| Crystal | Space group | Case | Method | Remark | Result | observed |
|---|---|---|---|---|---|---|
| Ge6 Hf1 Ni6 | P6/mmm | -1.5% biaxial strain parallel to (0001) | r²SCAN+SOC | - | volume 12.9 Å^3/atom | - |
| Ge2 Sb1 Sc1 Te5 | P3m1 | +1% biaxial strain parallel to (0001) | M11 | - | calculated min. direct gap 3.849 eV | - |
| Au1 Bi2 La1 Zn1 | P3m1 | - | DFT (PBEsol) | - | lowest optical-branch frequency at the BZ center (negative for an imaginary mode) 48.74 cm⁻¹ | - |
| Co1 Fe1 Ni1 Pt1 | Pmmm | - | MS2 | - | magnetization M 1.48 μB/atom | Fe0.25Co0.25Ni0.25Pt0.25 (alloy, Fm-3m): saturation moment per atom 1.456 μB (50 K, isothermal magnetization curve) |
| Fe3 Si1 W2 | P6₃/mmc | up-up-down spin configuration | rMS-RPBEl | - | maximum local spin moment 2.132 Bohr magnetons | - |
| Al5 As3 In1 P3 | P3m1 | P = 3 GPa | DFT (PBEsol) | - | volume 21.6 Å^3/atom | - |
| S1 Te5 Ti3 | P3m1 | - | r²SCAN+D3(BJ) | - | volume 25.8 Å^3/atom | - |
| Ag2 Ti1 V3 Zr6 | I4mm | - | DFT (PBEsol) | doubtful | mean density of states in a window of roughly ±0.4 eV centred on EF 1.250 states/eV per atom; spin polarisation near the Fermi level -2.29 %; maximum local spin moment 1.359 Bohr magnetons | - |
| C7 Ge8 Si1 | P3m1 | +0.8% biaxial strain parallel to (0001) | DFT-LDA | - | mean density of states in a window of roughly ±0.4 eV centred on EF 0.243 states/eV per atom | - |
| In1 O6 Sc3 | R3 | in the Sc₃VO₆ lattice | DFT (PBEsol) | - | median energy of optical excitations 8.178 eV | - |
| Cl1 F3 H2 K6 | Cm | - | r²SCAN+D3(BJ) | - | volume 21.4 Å^3/atom | - |
| 8H-ZnS | P63mc | +2.4% biaxial strain in the (11-20) plane, other dimensions held | DFT (PBEsol) | - | hole effective mass (harmonic mean over directions) 0.405 m_e; E_strain 11.24 meV atom⁻¹; average in-plane normal stress (+ tensile, − compressive) 3.973 GPa | unstrained ZnS (phase not stated): hole mass 0.59 m_e |
| Hf3InP | Cmcm | - | HISS | - | calculated energy gap 0.00 eV | - |
| Pt1 S4 Ta1 | P2/m | - | r²SCAN+D3(BJ) | - | volume 19.9 Å^3/atom | - |
| B4 Co2 Mn1 | Immm | - | DFT (PBEsol) | - | magnetization M 0.22 μB/atom | - |
| Ca3 Ga2 O6 | I4/mmm | +1% [100] uniaxial strain | r2SCAN meta-GGA | - | median energy of optical excitations 9.084 eV; E_strain 0.143 meV atom⁻¹; stress along the uniaxial loading direction (positive for tension) 0.414 GPa | - |
| bromoform (CHBr₃) | P6₃ | P = 8 GPa | r²SCAN+D3(BJ) | - | volume 17.5 Å^3/atom | - |
| Co2 Cr2 Ga1 Ir2 Si1 | P4̄m2 | - | r2SCAN meta-GGA | - | longitudinal sound velocity vl (polycrystalline) 5.513 km/s; polycrystalline transverse sound velocity 2.777 km/s; Debye temperature derived from elastic moduli 398.5 K | - |
| C₁₂H₁₂O₄ | C2/m | P = 4.5 GPa | HISS+SOC | doubtful | me* 4.39 m_e | - |
| Mn1 Mo3 V4 | Im3̄m | - | DFT (PBEsol) | - | volume 13.4 Å^3/atom | - |
| La6 O6 S2 Se1 | P3̄1m | in the Yb₆O₆SeS₂ lattice | r2SCAN meta-GGA | - | c33 347.8 GPa; c44 114.4 GPa; Poisson's ratio (Voigt–Reuss–Hill average) 0.406; longitudinal sound velocity vl (polycrystalline) 6.769 km/s; polycrystalline transverse sound velocity 2.688 km/s; Debye temperature derived from elastic moduli 362.8 K | - |
| C₄H₄GaI₃N₂ | P1̄ | - | rVV10 | - | lowest optical-branch frequency at the BZ center (negative for an imaginary mode) 19.87 cm⁻¹ | - |
| CsMg3ZnPAs2 | Pmm2 | - | r²SCAN+rVV10 | - | hole effective mass (harmonic mean over directions) 0.459 m_e; median energy of optical excitations 4.379 eV | - |
| Ge1 N4 Si2 Zn1 | I4̄ | - | PET-OMat-S (machine-learned potential) | - | c11 249.6 GPa; c12 109.0 GPa; c13 137.1 GPa; c33 196.6 GPa; c44 -99.58 GPa | - |